Calculated properties

When SnMg2K4Si (Amm2) is calculated with PET-OMat-S (machine-learned potential) (remark: without LO-TO splitting), the highest phonon wavenumber at q = 0 (without LO–TO splitting) is 351 cm⁻¹.
When CsMnF6 (R-3m) is calculated with MACE-MPA-0 (machine-learned potential), the mean atomic volume is 19.8 Å3/atom.
When Al2InAs3 (Imm2) is calculated with SevenNet-0+D3(BJ) (machine-learned potential), the Voigt–Reuss–Hill shear modulus is 24.66 GPa, the isotropic Young's modulus in the Voigt–Reuss–Hill (VRH) scheme is 65.44 GPa, the Poisson's ratio (Voigt–Reuss–Hill average) is 0.327, the hardness (Vickers, empirical estimate) is 3.724 GPa, the polycrystalline longitudinal sound velocity is 4.641 km s⁻¹ and the transverse wave speed cT in a polycrystalline solid is 2.354 km s⁻¹.
We ran PBEsol on ZnMg3STe3 (R3m) and found that its mean atomic volume is 29.0 Å3/atom.
Experimentally, unstrained Ta2O5 (phase not stated) has a band gap of 3.9 eV. We ran DD-r2SCANH on Ta2O5 (C2/m) (+2.4% uniaxial strain along [001], other dimensions held) and found that its theoretical energy gap is 5.99 eV.
We ran HISS on Pd4AuSc (F-43m) and found that its theoretical energy gap is 0.00 eV.
When Au3Co2Ti3 (P-62m) (at 4 GPa) is calculated with r2SCAN, the density of states within about 0.2 eV of the Fermi energy is 0.684 states/eV per atom.
We ran MACE-MPA-0 (machine-learned potential) on CoInGe (P4/nmm) and found that its bulk modulus K is 72 GPa.
We ran HSE06 on PtO (F-43m) (remark: doubtful: it includes the strain energy of another functional's geometry) and found that its relative energy vs. the P42/m polymorph is 1234 meV per atom.
When MoS2 (R3m) is measured, the volume is 17.61 Å³/atom (diffraction). When MoS2 (P63mc) is calculated with r2SCAN+D3(BJ), the mean atomic volume is 17.7 Å3/atom.
When beta-H2CoO2 is calculated with HSE06, the net magnetization is 0.60 μ_B/atom.
When ReTa4Se10 (Cm) is calculated with r2SCAN (remark: doubtful: it includes the strain energy of another functional's geometry), the formation enthalpy is -0.85 eV per atom.